Calculations on GaAlNSb (Cm) with DFT-PBE yield an average N-site bond length (4 nearest neighbors) of 2.066 Å. With DFT-PBE, we obtain for orthorhombic ZrNbW2N4 (Pmm2) (remark: doubtful: it includes the strain energy of another functional's geometry) an E_form of -0.84 eV per atom. With DFT-PBEsol, we obtain for hexagonal Ta2InSnS4 (P-6m2) (uniaxial strain ε = -0.75% along [0001]) a unit-cell edge length a of 3.287 Å, a lattice parameter c of 34.66 Å, a density ρ of 7.410 g/cm^3, a mean nearest-neighbor separation of 2.532 Å, a smallest first-neighbour distance of tin of 2.759 Å and a longest center-to-vertex distance in the Sn coordination polyhedron of 2.778 Å. Measurements on ZnF2 (P42/mnm) find a highest zone-centre phonon of 522 cm⁻¹ (polarized Raman scattering at room temperature). Calculations on rutile ZnF2 (P42/mnm) with DFT (r2SCAN) (remark: without LO-TO splitting) yield a highest optical phonon frequency at Γ of 521 cm^-1. Calculations on monoclinic FeCl2 (C2/m) (under uniaxial strain of +1.5% in the [010] direction, other dimensions fixed) with DFT-PBEsol (remark: not the ground state) yield a calculated band gap Eg of 0.00 eV. Calculations on monoclinic MgZn7Te8 (Pm) with DFT-PBEsol yield an effective mass of electrons of 0.10 mₑ. Calculations on trigonal BAlAsN (P3m1) with PET-OMat-S (machine-learned potential) yield a cell volume per atom of 12.7 A^3/atom. With GFN1-xTB (tight binding), we obtain for trigonal W2Mo2Se7Te (P3m1) an effective mass of electrons of 0.77 mₑ. With DFT-PBEsol, we obtain for tetragonal Sr3HfTiO7 (I4mm) (uniaxial strain ε = -1.2% along [100]) a calculated band gap Eg of 1.87 eV. With MACE-MPA-0 (machine-learned potential), we obtain for monoclinic TaSiC2 (Pm) a compression modulus of 170 GPa. As measured, unstrained SiC (27R, R3m) has a = 3.073, c = 67.86 Å and a density of 3.21 g/cm³. With DFT-PBEsol, we obtain for 27R-SiC (R3m) (uniaxial strain ε = +3.6% along [1-100]) a unit-cell edge length a of 3.156 Å, a lattice parameter c of 67.77 Å, a density ρ of 3.142 g/cm^3, a mean nearest-neighbor separation of 1.893 Å, a smallest first-neighbour distance of silicon of 1.891 Å and a longest center-to-vertex distance in the Si coordination polyhedron of 1.926 Å. Experiment gives RhBi (P63/mmc) a volume of 20.55 Å³/atom (diffraction). With DFT-PBEsol, we obtain for NiAs-type RhBi (P6_3/mmc) a cell volume per atom of 20.6 A^3/atom. Experimentally, unstrained HgS (cinnabar, P3121) has a longitudinal speed of sound of 2.4 km/s and a transverse speed of sound of 1.27 km/s. Experimentally, unstrained HgS (phase not stated) has a Debye temperature of 152 K (calorimetric, extrapolated to 0 K). Calculations on cubic HgS (F-43m) (in the unit cell of HgSe) with DFT (r2SCAN) yield a vL (polycrystal) of 2.834 km s⁻¹, an isotropic aggregate VS of 1.616 km s⁻¹ and an elastic-constant Debye temperature TD of 172.7 K. Calculations on ZrRuCo5Ge6 (Cmm2) (+1.5% biaxial strain in the (010) plane) with DFT-PBE yield a density of electronic states g(E) within roughly 0.4 eV on either side of the Fermi level of 0.801 states/eV per atom. Calculations on monoclinic HfZr3TiN5 (Cm) (uniaxial strain ε = -1.2% along [001]) with DFT-PBEsol yield a unit-cell edge length a of 10.50 Å, a cell parameter along the b axis of 3.184 Å, a lattice parameter c of 7.671 Å, a density ρ of 8.449 g/cm^3, a mean nearest-neighbor separation of 2.203 Å and a smallest first-neighbour distance of nitrogen of 2.165 Å. Calculations on monoclinic Ba3Al2HfO8 (Cm) with DFT-PBE yield an effective mass of electrons of 0.53 mₑ.